Formula  Space group  System  observed  Functional  Remark  Result
monoclinic AgZn2AlSO3  Cm, No. 8  -  -  LMBJ  -  hole conductivity effective mass (directional harmonic mean) 2.931 m0
orthorhombic Au3Pd2  Immm, No. 71  -  -  r²SCAN  -  wavenumber of the lowest-lying optical phonon at the Brillouin zone centre (negative if imaginary) 59.31 1/cm
AlB2-type VB2  P6/mmm, No. 191  under +4.5% shear between [0001] and [1-100]  -  r²SCAN  -  wavenumber of the lowest-lying optical phonon at the Brillouin zone centre (negative if imaginary) 433.8 1/cm
CaIn4Bi2  C2/m  -  -  PBEsol  -  average of the 12 shortest interatomic distances from the Ca site 3.422 Å
Ga2AlP3  I-4m2  +3% biaxial strain in the (001) plane, other dimensions held  -  HSE06  -  computed E_gap 2.19 eV
tetragonal CaZn2Al2  P4/nmm, No. 129  -  -  HSE06  -  mean atomic volume 19.7 Å3/atom
cubic AlNbO4  F-43m, No. 216  at a pressure of 8 GPa  -  HSE06+BSE  doubtful: the reference from which the result counts may be unsound  binding energy of the first direct exciton 2.675 eV
monoclinic MoTiSe2Te2  P2/m, No. 10  -  -  rVV10  -  ΔE_f -0.49 eV per atom
monoclinic ordered AgAlSe1.5S0.5  C2, No. 5  -  -  optPBE-vdW  -  ΔE_f -0.71 eV per atom
tetragonal TiMoCN  P4mm, No. 99  -  -  revTPSS  -  near-Fermi-level density of states (DOS, window half-width ≈ 0.2 eV) 0.539 states/eV per atom
tetragonal CoIn2  P4/mmm, No. 123  -  -  PET-OMat-S (machine-learned potential)  -  shear modulus (VRH average) 42.81 GPa; Young's modulus E in the Hill approximation 110.6 GPa; C11 161.8 GPa; C12 35.58 GPa; C13 59.96 GPa; C33 164.6 GPa
rhombohedral Pb2SnBr6  R-3m, No. 166  -  -  rVV10  -  incompressibility 19 GPa
orthorhombic Al2CoRh3Ni2  Fmmm, No. 69  -  -  r²SCAN  doubtful  mean atomic volume 12.5 Å3/atom
orthorhombic Na2HgBr4  Cmmm, No. 65  -  -  AM05  -  electron band mass 0.41 m0
tetragonal ZnGa2Te4  P-42m, No. 111  in the unit cell of ZnAl2Te4  unstrained ZnGa2Te4 (defect chalcopyrite, I-4): band gap = 1.35 eV (298 K, structure uncertain)  DD-r2SCANH  -  computed smallest direct gap 1.533 eV
Zr2RuSi2  Immm  +0.5% uniaxial strain along [001]  -  HSE06  without LO-TO splitting  highest phonon wavenumber at q = 0 (without LO–TO splitting) 442 1/cm
rhombohedral Ta2GaSi  R3m, No. 160  -  -  r²SCAN  -  near-Fermi-level density of states (DOS, window half-width ≈ 0.2 eV) 0.621 states/eV per atom; Fermi velocity averaged over the Fermi surface 3.800 10⁵ m/s
orthorhombic SrAlSi  Cmcm, No. 63  in the unit cell of CaAlSi  -  r²SCAN  -  total EPC strength λ 0.456; electronic mean free path at T = 300 K 5.988 nm
tetragonal Rb2GeF4Br2  I4/mmm, No. 139  (100) biaxial strain, ε = +2.25%  -  PET-MAD-S 1.6+D3(BJ) (machine-learned potential)  -  mean atomic volume 25.1 Å3/atom
InGaAs2O8  C2  -  -  sX-LDA  -  computed E_gap 4.66 eV
orthorhombic FeB4  Immm, No. 71  -  -  PET-OMat-S (machine-learned potential)  -  wavenumber of the lowest-lying optical phonon at the Brillouin zone centre (negative if imaginary) 387.4 1/cm
rhombohedral In2O3  R3m, No. 160  -  In2O3 (R-3c): volume = 12.61 Å³/atom (diffraction)  LAK  -  mean atomic volume 13.9 Å3/atom
monoclinic LuTaS4  P2/c, No. 13  -  -  MACE-MPA-0 (machine-learned potential)  -  wavenumber of the lowest-lying optical phonon at the Brillouin zone centre (negative if imaginary) 40.00 1/cm
cubic NbRuFe4  F-43m, No. 216  -  -  AM05  doubtful: it includes the strain energy of another functional's geometry  ΔE_f -0.02 eV per atom